Calculated properties

rhombohedral Pd3Pt2Fe3 in R-3m, #166; MACE-MPA-0 (machine-learned potential) (remark: not the ground state; without LO-TO splitting); ω_max(Γ): 229 cm-1
tetra-auricupride (AuCu), biaxial ε_∥ = -4.5%, (100) plane; MACE-MPA-0 (machine-learned potential); volume: 15.0 Å3/atom; vs expt.: unstrained AuCu (P4/mmm): volume 14.39 Å³/atom (diffraction)
monoclinic SrTa2V2O11 in Cm, #8; DFT-r2SCAN; ΔH_f: -3.00 eV atom⁻¹
CoPtPd2 in Pmmm; DFT-HSE06; calculated energy gap: 0.00 eV
C6H4BrNO in P21; r2SCAN+D3(BJ)-ATM; ΔH_f: 0.01 eV atom⁻¹
tetragonal AlPd6Te in P4/mmm, #123; r2SCAN-L; density of states N(E) averaged over approximately E_F ± 0.2 eV: 0.604 states/eV per atom
Ti2PSe2 in R-3m; rev-vdW-DF2; lattice parameter a: 3.507 Å; unit-cell parameter c: 26.61 Å; density ρ: 5.004 g/cm³; mean nearest-neighbor separation: 2.507 Å
tetragonal Hf3SiO8 in I-42m, #121; HISS+SOC; volume: 10.4 Å3/atom
GeBr4 in C2/c, at 8 GPa; mBEEF; hole conductivity effective mass (directional harmonic mean): 0.699 m0
triclinic ScAl3P4S12Se4 in P1, #1; DFT-HSE06 (remark: doubtful: it includes the strain energy of another functional's geometry); ΔH_f: -0.66 eV atom⁻¹
cubic WCo3 in Pm-3n, #223, spins antiparallel between neighbouring (111) planes; DFT-HSE06 (remark: doubtful: it includes the strain energy of another functional's geometry); energy relative to the ferromagnetically initialized state: 56.16 meV per Co atom
orthorhombic InAlPSb in P2221, #17; PET-MAD-S 1.6 (machine-learned potential); modulus of rigidity (Hill average): 28.41 GPa; polycrystalline Young's modulus (Hill): 73.22 GPa; Voigt-Reuss-Hill Poisson ratio ν_VRH: 0.288; calculated Vickers hardness (empirical relation): 4.290 GPa; aggregate compressional wave velocity V_P: 4.615 km/s; v_t (polycrystal): 2.516 km/s
trigonal Cu2HfP2 in P-3m1, #164; DFT-r2SCAN; density of states N(E) averaged over approximately E_F ± 0.2 eV: 0.107 states/eV per atom
MnPtCu2 in P4/mmm, at 7.5 GPa; PBEsol+DMFT; highest long-lived on-site d-electron moment in the paramagnetic (PM) phase: 3.760 Bohr magnetons; instantaneous d-shell moment (maximum over sites): 3.870 Bohr magnetons
monoclinic AlSbSe in P21/m, #11; rev-vdW-DF2; conduction-band effective mass: 0.62 m0
Sr2MnNbO6 in I4/m; DFT-PBEsol; net magnetic moment μ: 0.40 Bohr magnetons per atom
tetragonal PtPd2Tl in P4/mmm, #123; optB88-vdW; volume: 17.3 Å3/atom
trigonal Ti3STe5 in P3m1, #156, biaxial ε_∥ = +3%, (0001) plane; HSE06+D3(BJ); density of states N(E) averaged over approximately E_F ± 0.2 eV: 0.214 states/eV per atom
WMoCo8Al2 in P3m1; DFT-PBEsol; volume: 11.5 Å3/atom
PtMo2Se2Te4 in P-6m2; mBEEF; density of states N(E) averaged over approximately E_F ± 0.2 eV: 0.344 states/eV per atom
cubic MgTaRuIr in F-43m, #216; DFT-PBEsol; modulus of rigidity (Hill average): 125.4 GPa; polycrystalline Young's modulus (Hill): 319.4 GPa; second-order elastic constant C11: 394.5 GPa; second-order elastic constant C12: 155.1 GPa; second-order elastic constant C44: 129.3 GPa; Voigt-Reuss-Hill Poisson ratio ν_VRH: 0.273
CdBeZn2S4 in I-42m; HSE06+BSE; 589 nm reflectivity: 18.94 %; refractive index at 589 nm: 2.541
Hg2SO4 in P2/c, -0.8% uniaxial strain along [010]; HSE06@PBE; calculated energy gap: 3.02 eV
WTiMo2S8 in Imm2; r2SCAN+D3(BJ); maximum first-shell bond length around molybdenum: 2.413 Å
LaIrPdSb2 in P4/nmm; SevenNet-0 (machine-learned potential) (remark: without LO-TO splitting); ω_max(Γ): 190 cm-1
monoclinic Na2YLaO4 in P2/m, #10; optB88-vdW; hole conductivity effective mass (directional harmonic mean): 1.323 m0
monoclinic Cu4In3Bi in C2/m, #12; PET-MAD-S 1.6 (machine-learned potential); bulk modulus B_0: 77 GPa
GaSe2 in P1, +1.6% uniaxial strain along [100]; DFT-HSE06; lattice parameter a: 3.948 Å; lattice parameter b: 6.336 Å; unit-cell parameter c: 7.205 Å; density ρ: 4.661 g/cm³; mean nearest-neighbor separation: 2.368 Å; minimum first-shell coordination distance d_min of Se: 2.326 Å
SrAu2B2 in Fddd; DFT-HSE06 (remark: doubtful: it includes the strain energy of another functional's geometry); ΔH_f: 0.21 eV atom⁻¹
Ti2Se3Te in P3m1; DFT-HSE06; calculated minimum direct band gap: 0.781 eV
orthorhombic GaB3N4 in Imm2, #44, pressure: 6 GPa; r2SCAN+D4; calculated energy gap: 1.33 eV
B2 TiRu in Pm-3m; AM05; bulk modulus B_0: 238 GPa